Crystal  Space group  Case  Theory  Remark  Result  expt.
Hf$_{3}$Ta$_{3}$C$_{4}$  P3m1  -  r²SCAN  -  ΔH$_{f}$ -0.7 eV per atom  -
La$_{2}$ZnZrO$_{6}$  R$\bar{3}$  -  r²SCAN  -  directionally averaged hole effective mass (harmonic mean) 0.982 mₑ  -
NaSnN  P6$_{3}$mc  under uniaxial strain of -3% in the [0001] direction, other dimensions fixed  GGA-PBEsol  -  computed bandgap energy 1.1 eV  -
TaVS$_{5}$  P2/m  -  PET-MAD-S 1.6 (machine-learned potential)  without LO-TO splitting  top zone-centre optical mode 467 1/cm  -
Ti6Ni16Ge7  Fm-3m  +2.4% biaxial strain in the (110) plane  PET-MAD-S 1.6 (machine-learned potential)  -  E$_{strained}$ − E$_{unstrained}$ 13.00 meV per atom; direction-averaged in-plane stress σ$_{ip}$ (positive for tension) 6.731 GPa  -
ZrSi5C6  P3m1  -  PET-OMat-S (machine-learned potential)  -  ΔH$_{f}$ -0.1 eV per atom  -
WVO$_{4}$  P$\bar{6}$m2  -  PBE+D3(BJ)  -  volume per atom 11 Å³ per atom  -
HfNbSeSTe2  -  sheet  r2SCAN+SOC  -  workfunction 4.8 eV  -
Co5Ru3  P-6m2  -  GGA-PBE  -  mass per unit volume 10.15 g/cm³; mean nearest-neighbour (NN) spacing 2.525 Å; a 2.621 Å; c 16.44 Å; average distance from the Ru site to its 12 nearest neighbors 2.629 Å  -
δ′-Ti2N  I41/amd  +3% biaxial strain in the (001) plane, other dimensions held  GGA-PBE  -  density of states N(E) averaged over approximately E$_{F}$ ± 0.2 eV 0.501 states/eV per atom; E$_{strained}$ − E$_{unstrained}$ 31.63 meV per atom; direction-averaged in-plane stress σ$_{ip}$ (positive for tension) 12.36 GPa  -
SnSi$_{2}$O$_{6}$  C2  -  GGA-PBE  -  minimum first-shell coordination distance d$_{min}$ of O 1.638 Å; longest O–neighbour distance in the first coordination sphere 1.652 Å  -
bcc Fe  Im-3m  -  r²SCAN  -  density of states N(E) averaged over approximately E$_{F}$ ± 0.2 eV 0.683 states/eV per atom; average electron speed at the Fermi level 5.024 10⁵ m/s; spin polarization around the Fermi energy -66.25 %; maximum spin magnetic moment on a single atom 2.879 Bohr magnetons  ordered moment 2.2 μB (for Fe, polarized neutron diffraction)
LiBaBi  P-62m  +1% uniaxial strain along [0001]  PBE+D3  without LO-TO splitting  top zone-centre optical mode 252 1/cm  -
ScPb$_{2}$VO$_{6}$  P4/mmm  -  PET-OMat-S (machine-learned potential)  -  elastic modulus C$_{44}$ 25.24 GPa  -
TaP  P$\bar{6}$m2  -  PET-MAD-S 1.6 (machine-learned potential)  -  volume per atom 16 Å³ per atom  -
rock-salt CsCl  Fm$\bar{3}$m  P = 4 GPa  HSE06@PBE  -  computed bandgap energy 6.3 eV  CsCl (CsCl type, Pm-3m) at ambient pressure: band gap 8.3 eV (mostly low-temperature values)
V$_{6}$SnSb  Pm$\bar{3}$  +2% (110) biaxial strain  WC  -  density of states N(E) averaged over approximately E$_{F}$ ± 0.2 eV 0.983 states/eV per atom  -
ScNbO$_{4}$  P$\bar{4}$m2  P = 10 GPa  GW (G0W0 from PBE)  -  computed bandgap energy 2.9 eV  ScNbO4 (monoclinic wolframite-type, P2/c) at ambient pressure: band gap 4.8 eV (powder, UV-vis diffuse reflectance)
W3ReS5Se3  P3m1  -  HSE  -  computed bandgap energy 0.0 eV  -
stannite-type Cu$_{2}$ZnSnSe$_{4}$  -  +4.5% (001) biaxial strain  GGA-PBE  -  a 6.024 Å; c 10.87 Å; mass per unit volume 5.282 g/cm³; mean nearest-neighbour (NN) spacing 2.494 Å; minimum first-shell coordination distance d$_{min}$ of Zn 2.544 Å; longest Zn–neighbour distance in the first coordination sphere 2.544 Å  unstrained Cu2ZnSnSe4 (stannite, I-42m): density 5.67 g/cm³ (298 K); unstrained Cu2ZnSnSe4 (I-42m): a = 5.696, c = 11.385 Å
CoNi3  R-3m  -0.5% uniaxial strain along [0001]  PET-OMat-S (machine-learned potential)  -  E$_{strained}$ − E$_{unstrained}$ 0.278 meV per atom; uniaxial stress σ (positive in tension) -1.677 GPa  -
SrCaTi$_{2}$O$_{6}$  Cmcm  -2.25% (010) biaxial strain  PET-MAD-S 1.6 (machine-learned potential)  -  E$_{strained}$ − E$_{unstrained}$ 11.04 meV per atom; direction-averaged in-plane stress σ$_{ip}$ (positive for tension) -6.739 GPa  -
NiCu  P$\bar{6}$m2  -3% (0001) biaxial strain  LDA  doubtful  density of states N(E) averaged over approximately E$_{F}$ ± 0.2 eV 1.161 states/eV per atom  -
Fe$_{2}$PtPd  Pmmm  -  r2SCAN+rVV10  -  density of states N(E) averaged over approximately E$_{F}$ ± 0.2 eV 0.592 states/eV per atom; average electron speed at the Fermi level 4.941 10⁵ m/s; spin polarization around the Fermi energy -53.06 %; maximum spin magnetic moment on a single atom 3.192 Bohr magnetons  -